We ran HSE on a Sn atom occupying a Pd lattice site (Sn_{Pd}) in orthorhombic TaPd2 (Immm, orthorhombic) (1 in 18) (remark: doubtful: it includes the strain energy of another functional's geometry) and found that its substitutional energy is 0.5 eV.
We ran HSE on the (110) facet of tetragonal Sc5IrPt4 (P4/mmm, tetragonal) (9.3 Å film) and found that its electronic density of states near the Fermi level (within about 0.2 eV) is 0.349 states/eV per atom.
When the (010) facet of orthorhombic CaTi2N3 (Immm, orthorhombic) (6.2 Å film) is calculated with GGA-PBEsol, the work function φ is 2.8 eV.
We ran MACE-MPA-0 (machine-learned potential) on monoclinic YScC3N6 (Cm, monoclinic) and found that its K0 is 116 GPa.
When CaAg2SiSe4 (I222) is calculated with HSE, the formation energy is -0.8 eV per atom.
We ran r²SCAN on an As atom occupying a N lattice site (As_{N}) in hexagonal Ti3GeN2 (P63/mmc, hexagonal) (1 in 16) and found that its cell length a is 3.045 angstrom, its c-axis lattice parameter is 17.91 angstrom, its ⟨dNN⟩ (dopant site, 6-fold coordination) is 2.349 angstrom and its lattice volume change on a per-atom basis is 3.279 %.
When a neutral Si vacancy (site 3 of 10) in GeSi13C2 (Cm) (32-atom cell, from the pure elements) is calculated with HSE (remark: doubtful: it includes the strain energy of another functional's geometry), the formation enthalpy is 1.9 eV.
When the (101) facet of tetragonal VCu2 (I4/mmm, tetragonal) (9.8 Å film) is calculated with WC, the work function φ is 4.6 eV.
When trigonal Rb2AgCoCl6 (P-3m1, trigonal) is calculated with WC, the calculated band gap is 0.7 eV.
We ran HSE on the (001) facet of α-TeVO4 (P21/c, monoclinic) (18.1 Å film) and found that its EA is 3.9 eV.
When SbTaO4 (Pnna) is measured, the volume is 13.37 Å³/atom (diffraction). We ran GGA-PBEsol on SbTaO4 (Cmc21) and found that its average volume per atom is 14 Å³ per atom.
We ran HSE on the (010) facet of orthorhombic Pd6Ag5Bi (Cmmm, orthorhombic) (6.2 Å film) (remark: doubtful: it includes the strain energy of another functional's geometry) and found that its surface energy is 1.1 J/m².
We ran r2SCAN+D3(BJ) on a nanosheet of monoclinic Bi2Sb4S4Te5 (Cm, monoclinic) (2 layers) and found that its IP is 5.1 eV.
When the (010) facet of monoclinic InAlBSb3 (Cm, monoclinic) (6.2 Å film) is calculated with DFT-LDA, the EA is 4.8 eV.
When Cu2MoSe4 (P-42m) is calculated with DFT-LDA, the average volume per atom is 22 Å³ per atom.
We ran r²SCAN on an In atom occupying a Ni lattice site (In_{Ni}) (site 2 of 2) in α-NiMoO4 (1 in 4) and found that its substitutional energy is 0.2 eV.